crystal & space group & case & theory & remark & result & measured \\
\hline
Lu-doped zinc-blende AlN (25% of cations replaced) & - & stress-free, one quasi-random Al36Lu12N48 cell & r2SCAN+rVV10 & not checked against measurements & unit-cell edge length a 4.546 Å & - \\
8-formula-unit anatase TiO₂ supercell with 4 Sn substituted for Ti & - & one quasi-random cell, stress-free, space group P2221, the ideal anatase cell's axes a ≤ b & DFT (LDA) & not checked against measurements & unit-cell edge length a 3.836 Å; unit-cell edge length b 3.836 Å; lattice constant c 10.021 Å; Vf.u. 36.86 Å^3 & - \\
La-doped polar orthorhombic Hf₀.₅Zr₀.₅O₂ (Pca2₁) with La on 6.25% of cation sites and charge-compensating vacancies on 1.56% of O sites & - & (001) film at -1% biaxial strain, one quasi-random Hf15Zr15La2O63 cell & DFT (LDA) & not checked against measurements & unit-cell edge length a 5.173 Å; cell parameter b 4.972 Å; c 5.096 Å & - \\
silicon-doped HfO₂ in the polar Pca2_1 phase, Si on 6.25% of cation sites & - & (001) film at -3% biaxial strain, one quasi-random Hf30Si2O64 cell & DFT (LDA) & not checked against measurements & unit-cell edge length a 5.051 Å; cell parameter b 4.800 Å; c 5.093 Å & - \\
rock salt ZnO with Mg on 25% of the cation sites & - & stress-free, one quasi-random Zn36Mg12O48 cell & r2SCAN+rVV10 & not checked against measurements & unit-cell edge length a 4.240 Å & - \\
layered hexagonal (held flat) GaN with Sc on 33.3% of the cation sites & - & clamped to the wurtzite phase's (0001) plane at +3% biaxial strain, one quasi-random Ga32Sc16N48 cell & DFT-r2SCAN & not checked against measurements & unit-cell edge length a 3.404 Å; c 4.654 Å & - \\
Mg-doped polar orthorhombic Hf₀.₅Zr₀.₅O₂ (Pca2₁) with Mg on 6.25% of cation sites and charge-compensating vacancies on 3.12% of O sites & - & (111) film at +2% biaxial strain, one quasi-random Hf15Zr15Mg2O62 cell & DFT-r2SCAN & not checked against measurements & unit-cell edge length a 5.286 Å; cell parameter b 5.101 Å; c 5.103 Å & - \\
(Ca, Zr)-codoped w-AlN with Ca on 16.7% and Zr on 16.7% of cation sites & - & (0001) film at -3% biaxial strain, one quasi-random Al32Ca8Zr8N48 cell & DFT (LDA) & not checked against measurements & unit-cell edge length a 3.187 Å; c 5.254 Å & - \\
polar orthorhombic (Pca21) HfO2 with Ti on 6.25% of the cation sites & - & (111) film at +3% biaxial strain, one quasi-random Hf30Ti2O64 cell & r2SCAN+rVV10 & not checked against measurements & unit-cell edge length a 5.317 Å; cell parameter b 5.060 Å; c 5.072 Å & - \\
rock-salt AlN doped with 8.33 at.% B (cation basis) & - & stress-free, one quasi-random Al44B4N48 cell & DFT-PBEsol & not checked against measurements & unit-cell edge length a 4.052 Å & - \\
Sr/Ti co-doped zinc-blende GaN (12.5% Sr and 12.5% Ti, as fractions of cation sites) & - & stress-free, one quasi-random Ga36Sr6Ti6N48 cell & DFT (LDA) & not checked against measurements & unit-cell edge length a 4.586 Å & - \\
(Al, Cl) co-doped rutile TiO₂ with 1 Al replacing Ti and 1 Cl replacing O in 8 formula units & - & lowest arrangement found, stress-free, space group Cm, the ideal rutile cell's axes a ≤ b & r2SCAN+rVV10 & not checked against measurements & unit-cell edge length a 4.662 Å; unit-cell edge length b 4.662 Å; lattice constant c 2.969 Å; Vf.u. 32.19 Å^3; maximum lattice angle deviation from 90° 3.7 ° & - \\
polar orthorhombic (Pca21) Hf0.5Zr0.5O2 with Sc on 6.25% of the cation sites, compensating vacancies on 1.56% of the O sites and uncompensated vacancies on 1.56% of the O sites & - & stress-free, one quasi-random Hf15Zr15Sc2O62 cell & DFT (LDA) & not checked against measurements & unit-cell edge length a 5.190 Å; cell parameter b 4.995 Å; c 5.015 Å & - \\
Hf₀.₅Zr₀.₅O₂, polar orthorhombic phase (Pca21) & - & (011) film at +1% biaxial strain, one quasi-random Hf16Zr16O64 cell & DFT-PBEsol & not checked against measurements & unit-cell edge length a 5.295 Å; cell parameter b 5.035 Å; c 5.064 Å & - \\
rock-salt Al₀.₆₇Sc₀.₃₃N doped with 25 at.% Ga (cation basis) & - & stress-free, one quasi-random Al20Sc16Ga12N48 cell & r2SCAN+rVV10 & - & unit-cell edge length a 4.252 Å & - \\
CaTiO₃ (perovskite, 8 f.u.) with Ga-for-Ti substitution (×2) and O vacancy (×1) & - & lowest arrangement found, stress-free, space group Pm, pseudocubic axes a ≤ b ≤ c & r2SCAN+rVV10 & not checked against measurements & unit-cell edge length a 3.797 Å; unit-cell edge length b 3.805 Å; lattice constant c 3.813 Å; Vf.u. 55.08 Å^3; average M–X–M angle between connected octahedra 154.1 °; maximum lattice angle deviation from 90° 0.8 ° & - \\
layered hexagonal (held flat) GaN with Be on 16.7% of the cation sites and Sn on 16.7% of the cation sites & - & stress-free, one quasi-random Ga32Be8Sn8N48 cell & DFT (LDA) & not checked against measurements & unit-cell edge length a 3.249 Å; c 4.833 Å & - \\
GaN in the flat-layer P6_3/mmc-type hexagonal structure (planarity imposed), 50% of cation sites occupied by Sc & - & clamped to the wurtzite phase's (0001) plane at -2% biaxial strain, one quasi-random Ga24Sc24N48 cell & DFT-PBEsol & not checked against measurements & unit-cell edge length a 3.313 Å; c 4.802 Å & - \\
rutile TiO₂ & - & (001) film at 0% biaxial strain, space group P42/mnm, the ideal rutile cell's axes a ≤ b & DFT (LDA) & not checked against measurements & unit-cell edge length a 4.552 Å; unit-cell edge length b 4.552 Å; lattice constant c 2.919 Å; Vf.u. 30.24 Å^3 & - \\
AlN in the flat-layer P6_3/mmc-type hexagonal structure (planarity imposed), 16.7% of cation sites occupied by B & - & clamped to the wurtzite phase's (0001) plane at -3% biaxial strain, one quasi-random Al40B8N48 cell & DFT-PBEsol & not checked against measurements & unit-cell edge length a 2.934 Å; c 5.272 Å & - \\
cubic C & Fd-3m & under a constant hydrostatic pressure of 4 GPa & RPBE & - & lattice parameter along the a axis 3.577 Å & C (diamond, Fd-3m) at ambient pressure: a = 3.56 Å (298 K) \\
Y-doped zinc-blende GaN (16.7% of cations replaced) & - & stress-free, one quasi-random Ga40Y8N48 cell & DFT-PBEsol & not checked against measurements & unit-cell edge length a 4.617 Å & - \\
(Zn, Ti)-codoped w-AlN with Zn on 8.33% and Ti on 8.33% of cation sites & - & (0001) film at +1% biaxial strain, one quasi-random Al40Zn4Ti4N48 cell & DFT (LDA) & not checked against measurements & unit-cell edge length a 3.151 Å; c 4.912 Å & - \\
Gd,Sc-codoped polar orthorhombic (Pca2_1) HfO₂ with Gd on 6.25% and Sc on 6.25% of the cation sites and compensating vacancies on 3.12% of the O sites & - & stress-free, one quasi-random Hf28Gd2Sc2O62 cell & DFT-PBEsol & not checked against measurements & unit-cell edge length a 5.234 Å; cell parameter b 5.035 Å; c 5.087 Å & - \\
wurtzite-type GaN with gadolinium substituted on 8.33% of the cation sites & - & (0001) film at 0% biaxial strain, one quasi-random Ga44Gd4N48 cell & DFT-PBEsol & not checked against measurements & unit-cell edge length a 3.239 Å; c 5.228 Å & - \\
tetragonal IrIn₃ & P4₂/mnm & - & DFT-r2SCAN & - & lattice parameter along the a axis 7.039 Å; lattice constant c 7.262 Å & a = 6.993, c = 7.191 Å (single crystal, single-crystal XRD) \\
layered hexagonal (held flat) AlN with Mg on 25% of the cation sites and Ta on 12.5% of the cation sites & - & clamped to the wurtzite phase's (0001) plane at +2% biaxial strain, one quasi-random Al30Mg12Ta6N48 cell & DFT (LDA) & not checked against measurements & unit-cell edge length a 3.265 Å; c 4.323 Å & - \\
B3-type GaN:Ge with cation-site occupancies of 6.25% Ge and 2.08% compensating vacancies & - & stress-free, one quasi-random Ga44Ge3N48 cell & r2SCAN+rVV10 & not checked against measurements & unit-cell edge length a 4.485 Å & - \\
Y-doped rutile TiO₂ with 2 Y replacing Ti and 1 O vacancy per 8 formula units & - & lowest arrangement found, (110) film at +2% biaxial strain, space group Imm2, the ideal rutile cell's axes a ≤ b & DFT (LDA) & not checked against measurements; for one orientation of the dopants & unit-cell edge length a 4.706 Å; unit-cell edge length b 4.706 Å; lattice constant c 3.167 Å; Vf.u. 35.00 Å^3; maximum lattice angle deviation from 90° 3.8 ° & - \\
a (111) superlattice of perovskite SrTiO3 and BaTiO3 & - & 1 and 3 cation planes in turn, stress-free, space group R3m, pseudocubic axes a ≤ b ≤ c & r2SCAN+rVV10 & not checked against measurements & unit-cell edge length a 3.978 Å; unit-cell edge length b 3.978 Å; lattice constant c 3.978 Å; Vf.u. 62.95 Å^3; average M–X–M angle between connected octahedra 173.1 °; maximum lattice angle deviation from 90° 0.1 ° & - \\
rutile TiO2 with 2 Al for Ti and 1 O vacancy in 8 formula units & - & lowest arrangement found, (101) film at -2% biaxial strain, space group P1, the ideal rutile cell's axes & DFT-PBEsol & not checked against measurements & unit-cell edge length a 4.502 Å; unit-cell edge length b 4.458 Å; lattice constant c 2.964 Å; Vf.u. 29.70 Å^3; maximum lattice angle deviation from 90° 2.2 ° & - \\
polar orthorhombic (Pca21) ZrO2 with Al on 3.12% of the cation sites and F on 1.56% of the anion sites & - & stress-free, one quasi-random Zr31AlO63F cell & DFT-HSE06 & not checked against measurements & unit-cell edge length a 5.276 Å; cell parameter b 5.045 Å; c 5.080 Å & - \\